Within r2SCAN+rVV10 with HSE06 band edges, an Al dopant on a Zn site in Zn3BeTe4 in I-42m (Wyckoff 4d, x = 0, y = 0.5, z = 0.25) is found to have a no-phonon line energy for hole trapping by the defect in charge state -1 of 2.10 eV, a reorganisation energy λ for hole capture by a centre of charge -1 of 0.58 eV, an avg. phonon energy (h⁺ capture at q = -1) of 18 meV, a lower limit of the Huang-Rhys parameter for hole capture at q = -1 of 32.4, a classical hole capture barrier (q = -1) of 0.98 eV and a free-to-bound emission peak (radiative hole capture, initial q = -1) of 1.51 eV.

A neutral Zn monovacancy in ordered Cd0.5Zn0.5Se in I-42d (Zn-rich limit) was studied in r2SCAN+rVV10, where its unrelaxed defect formation energy equals 4.04 eV and its change in net magnetisation equals 0.0 Bohr magnetons.

A Mg dopant on an Al site in ordered AgAlSe1.5S0.5 in C2 (optimal growth conditions for forming the defect) was studied in r2SCAN with HSE06 band edges, where its defect formation energy with EF halfway between the VBM and CBM equals 0.25 eV.

Within r2SCAN+U, MnNb3O6 in C2/m is found to have a volume of 12 Å3/atom. In experiments on MnNb3O6 (Immm), the volume is 11.77 Å³/atom (298 K, diffraction).

Within r2SCAN+rVV10, Sm2(C4O4)3·4H2O in P21/c is found to have an exfoliation energy without layer relaxation of 91.7 meV/Å^2, an interlayer distance in the bulk crystal of 8.23 Å and a shortest distance between atoms in adjacent layers of 1.67 Å.

Within r²SCAN, the (100) surface of AgGaGeO4 in I-4 (ending in O over O and AgGaGe, from the bulk band edges) is found to have an EA of 6.0 eV.

Within r2SCAN+rVV10 with HSE06 band edges, a S-on-Cd antisite in ordered Mg0.2Cd0.8S in R3m (3a site (0, 0, 0.4), most favorable growth conditions for the defect) is found to have a defect formation energy with EF halfway between the VBM and CBM of 2.09 eV.

Within r2SCAN with HSE06 band edges, orthorhombic MgSiN2 is found to have a p-type pinning level above the valence band edge of 0.63 eV and an EC − EF at the n-type dopability limit of 0.77 eV.

Sb on Ge's site in Sn7GeO16 in Immm was studied in r2SCAN with HSE06 band edges (remark: Its formation energy is below zero at every Fermi level, so either the crystal takes up this defect in bulk, or a competing phase that would limit it isn't listed), where its charge-state transition level (0/+) referenced to the VBM equals 2.81 eV and its charge-state transition level (0/+) under the CBM equals 0.02 eV.

Within r2SCAN+rVV10 with HSE06 band edges, a C monovacancy in C17H16N2 in P-1 (atomic position 2i: 0.15, 0.85, 0.67) is found to have a charge-state transition level (−/0) referenced to the VBM of 3.25 eV and a charge-state transition level (−/0) under the CBM of 0.33 eV.

The (110) facet of chalcopyrite AgAlS2 (top layer S, then AgAl, from the bulk band edges) was studied in HSE, where its valence band maximum below the vacuum level equals 6.9 eV.

Within r2SCAN+rVV10 with HSE06 band edges, interstitial I in K3OI in Pm-3m is found to have an unpaired electron count at charge +1 of 0.00, an unpaired electron count at charge 0 of 1 and an unpaired electron count at charge -1 of 0.00.